Calculated properties

Task: estimate the r²SCAN result for tetragonal Cu4Ag [P4/nmm, tetragonal].
Answer: volume 12.7 Å³/atom

Q: What does r²SCAN give for the (1 1 0) surface plane of tapiolite iron(II) tantalate?
A: The surface energy σ is 0.99 J/m².

Q: What does r²SCAN+rVV10 give for trigonal InGaTe [P3m1, trigonal]?
A: The K0 is 36 GPa.

Q: What does r²SCAN give for the (1 2 0) surface plane of monoclinic Lu15AlO16Se8 [Cm, monoclinic]?
A: The surface energy σ is 0.74 J/m².

Task: estimate the r²SCAN result for Zn3Sn4VP16O48 [P2].
Answer: volume 13.3 Å³/atom

Q: What does r²SCAN give for a neutral oxygen vacancy in tetragonal Cu6TaO8 [I422, tetragonal] (O-rich chemical potentials)?
A: The formation enthalpy is 1.48 eV.

Q: What does r²SCAN+rVV10 give for Ba2W3O10 [C2/m]?
A: The shear modulus of elasticity is 71 GPa and the Young's modulus is 182 GPa.

Q: What does r²SCAN give for tetragonal FeRh4Ge2 [I4/mmm, tetragonal]?
A: The volume is 13.8 Å³/atom.

Q: What does derived from HSE06, and from the study of self-trapping (r²SCAN, with the carrier's self-interaction removed), with any spin-orbit correction give for orthorhombic sodium rhodanide [Pnma, orthorhombic]?
A: The computed energy gap, corrected for any spin-orbit coupling, minus the depth of the self-trapped hole (STH) state measured from the VBM is 3.64 eV.

Q: What does HSE06 give for trigonal NaGdHgF6 [P3, trigonal]?
A: The computed band gap is 5.38 eV.

Q: What does r²SCAN give for L12 Pd3Au [Pm-3m, cubic] (remark: the magnetic order is undecided)?
A: The largest atom-resolved magnetic moment is 0.25 μB, the saturation magnetisation μ_0M_s is 0.14 T, the magnitude of the spin polarization at the Fermi level is 34 % and the energy change from FM to the most stable non-FM ordering is 3 meV per magnetic atom.

Q: What does r²SCAN give for orthorhombic TiRuO4 [Cmmm, orthorhombic]?
A: The mass density is 5.59 g/cm3, the energy above the convex hull of competing phases is 62 meV atom⁻¹, the cohesive energy is 5.92 eV/atom and the N(EF) is 0.10 per eV per atom.

Q: What does r²SCAN give for FePdSb6 [Pn-3]?
A: The mass density is 7.52 g/cm3, the energy above the convex hull of competing phases is -17 meV atom⁻¹, the cohesive energy is 3.15 eV/atom and the N(EF) is 0.00 per eV per atom.

Q: What does r²SCAN+rVV10 give for hexagonal Y10CoAl3 [P63/mmc, hexagonal]?
A: The formation energy from the elements is -0.24 eV/atom.

Q: What does r²SCAN give for the (1 0 -2) surface plane of triclinic magnesium pyroborate [P-1, triclinic]?
A: The valence band maximum below the vacuum level is 6.14 eV.

Q: What does r²SCAN+rVV10 give for monoclinic Mg5Al7O16 [P2/m, monoclinic]?
A: The shear modulus of elasticity is 87 GPa and the Young's modulus is 228 GPa.

Q: What does PBEsol give for the (1 0 0) surface plane of rock-salt scandium monosulfide?
A: The work function φ is 2.94 eV.

Task: estimate the r²SCAN+rVV10 result for tetragonal CdIn2GeN4 [I-42m, tetragonal].
Answer: volume 14.2 Å³/atom

Q: What does r²SCAN give for orthorhombic Y3Ir [Pnma, orthorhombic]?
A: The formation energy from the elements is -0.60 eV/atom.

Task: estimate the r²SCAN result for CoSc16Ge15O56 [R-3m] (remark: the magnetic order is undecided).
Answer: magnetization M 0.01 μB/atom

Task: estimate the r²SCAN result for monoclinic Sc5SeS5 [C2/m, monoclinic].
Answer: K0 86 GPa

Q: What does r²SCANh give for monoclinic Ag7Cd16Ga9S32 [Cm, monoclinic] (nonmagnetic calculation)?
A: The volume is 23.6 Å³/atom.

Task: estimate the r²SCAN result for CaNi2Al [Pmma].
Answer: shear modulus of elasticity 37 GPa and Young's modulus 95 GPa

Q: What does r²SCAN give for the (20-21) surface plane of hexagonal BaPd3Tl2 [P6mm, hexagonal]?
A: The surface energy σ is 0.84 J/m².

Q: What does HSE06 give for tetragonal Tl2HgSiSe4 [I-42m, tetragonal]?
A: The computed Eg^dir is 1.33 eV and the computed Eg (with SOC) is 1.11 eV.

Task: estimate the RPBE result for eta2-CuAl.
Answer: H adsorption energy (RPBE) -0.04 eV

Q: What does r²SCAN give for rhombohedral CoSc8Al7F48 [R-3, rhombohedral]?
A: The formation energy from the elements is -3.96 eV/atom.

As measured, Mo5Si3 (I4/mcm) has a volume of 14.17 Å³/atom (diffraction).
Q: What does PBEsol give for tetragonal Mo5Si3 [I4/mcm]?
A: The volume is 14.0 Å³/atom.

Task: estimate the DD-RSH-CAM, as a correction to r²SCAN result for the (1 1 0) surface plane of triclinic CaGe2O5.
Answer: depth of the valence band maximum below the vacuum level from DD-RSH-CAM 9.18 eV and E_vac − E_CBM (DD-RSH-CAM) 2.83 eV

Q: What does r²SCAN give for tetragonal La8Hf15NbIr16 [P-4m2, tetragonal]?
A: The mass density is 12.93 g/cm3, the energy above the convex hull of competing phases is 1 meV atom⁻¹, the cohesive energy is 7.07 eV/atom and the N(EF) is 0.76 per eV per atom.

Q: What does r²SCANh give for monoclinic Ga3Nb12BO36 [Cm, monoclinic]?
A: The volume is 11.8 Å³/atom.

Task: estimate the r²SCAN+rVV10 result for TlGeF3 [P1].
Answer: mass density 5.75 g/cm3, energy above the convex hull of competing phases 111 meV atom⁻¹ and cohesive energy 3.95 eV/atom